InAlB2Sb4 (Cm, no. 8), (001) biaxial strain, ε = -3%
functional: PET-OMAD-S (machine-learned potential)
volume: 23.4 Å³/atom

B3PSb2 (P3m1)
functional: DFT (PBEsol)
volume: 15.7 Å³/atom

3C-SiC (F-43m)
functional: r2SCAN meta-GGA
volume: 10.3 Å³/atom
measured: volume 10.35 Å³/atom (diffraction)

L10 PtFe, 1.5 GPa
functional: PET-OMat-S (machine-learned potential)
volume: 14.2 Å³/atom
measured: PtFe (P4/mmm) at ambient pressure: volume 13.80 Å³/atom (diffraction)

InAl4PN6 (P3m1, no. 156)
functional: PET-OMat-S (machine-learned potential)
volume: 11.6 Å³/atom

CoPtPdNi (Pm), +0.5% biaxial strain in the (001) plane
functional: EAM (force field)
volume: 12.9 Å³/atom

W2TeO9 (Cmmm, no. 65)
functional: PET-OMat-S (machine-learned potential)
volume: 14.2 Å³/atom

tetragonal lithium indate, (001) biaxial strain, ε = +2.4%
functional: PET-OMat-S (machine-learned potential)
volume: 11.5 Å³/atom

Pb4S3Se (R-3m, no. 166)
functional: DFT-LDA
volume: 25.1 Å³/atom

Ge3Si5 (Cm, no. 8), 6 GPa
functional: DFT-LDA
volume: 19.4 Å³/atom

CaY2CrO6 (R-3, no. 148), 8 GPa
functional: LAK
volume: 12.2 Å³/atom

ZrWGe2 (P-6m2, no. 187)
functional: DFT (PBE)
volume: 18.8 Å³/atom

CdC6 (P6/mmm, no. 191)
functional: DFT (PBE)
remark: doubtful
volume: 18.9 Å³/atom

Mo3Re7 (P3m1, no. 156), 5 GPa
functional: DFT (PBEsol)
volume: 14.7 Å³/atom

Dy8MnGa3 (P63mc)
functional: DFT (PBE)
volume: 25.2 Å³/atom

KLiNb2O6 (R3m), -1.6% biaxial strain in the (0001) plane
functional: PET-OMat-S (machine-learned potential)
volume: 16.7 Å³/atom